At the vdW-DF3-opt2 level, KEuSiS4 (space group P2_1) shows an average volume per atom of 24.6 Å³ per atom. When it is measured, the volume is 24.64 Å³/atom (170 K, diffraction).
At the SCAN level, Nd3Te4 (space group I-43d) shows an average volume per atom of 30.9 Å³ per atom. When it is measured, the volume is 29.95 Å³/atom (diffraction).
According to PBE+D3, Ni2SiO4 (space group Fd-3m) (remark: D3 may have made this false) has an average volume per atom of 9.4 Å³ per atom. Measurements on it find a volume of 9.30 Å³/atom (293 K, diffraction).
At the AM05 level, β-GaS (remark: it relaxed far from the starting structure) shows an average volume per atom of 30.2 Å³ per atom. Experimentally, GaS (P63/mmc) has a volume of 21.57 Å³/atom (diffraction).
At the rev-vdW-DF2 level, LaAl (space group Cmcm) shows an average volume per atom of 26.0 Å³ per atom.
According to r²SCAN+D3, BiNbO4 (space group Pnna) has an average volume per atom of 13.8 Å³ per atom. Experiment gives BiNbO4 (Pnna) a volume of 13.83 Å³/atom (diffraction).
According to revPBE, rutile-type CrO2 has an average volume per atom of 9.8 Å³ per atom. In experiments on it, the volume is 9.50 Å³/atom (diffraction).
At the GGA-PBEsol level, SrMgF4 (space group P2_1) shows an average volume per atom of 13.2 Å³ per atom. Experiment gives it a volume of 13.31 Å³/atom (298 K, diffraction).
At the r²SCAN level, Ag7PbP3S12 (space group P2_1/c) shows an average volume per atom of 21.9 Å³ per atom. Experimentally, it has a volume of 21.37 Å³/atom (293 K, diffraction).
At the optB88-vdW level, KYbSiS4 (space group P2_1) shows an average volume per atom of 24.3 Å³ per atom. Measurements on KYbSiS4 (P21) find a volume of 24.10 Å³/atom (298 K, diffraction).
At the revPBE+D3 level, CsInCl3 (space group I4/m) shows an average volume per atom of 33.0 Å³ per atom.
At the optB88-vdW level, LuCo3B2 (space group P6/mmm) shows an average volume per atom of 10.6 Å³ per atom. When it is measured, the volume is 10.77 Å³/atom (diffraction).
At the PBE+D3 level, beta-brass (CuZn) shows an average volume per atom of 12.3 Å³ per atom. Experimentally, CuZn (Pm-3m) has a volume of 12.77 Å³/atom (diffraction).
At the r²SCAN level, α-CuN3 shows an average volume per atom of 12.8 Å³ per atom.
At the r²SCAN+D3 level, B2 ScRu (space group Pm-3m) shows an average volume per atom of 16.0 Å³ per atom. Measurements on it find a volume of 16.43 Å³/atom (diffraction).
At the r²SCAN level, BiCuOSe (space group P4/nmm) shows an average volume per atom of 17.3 Å³ per atom.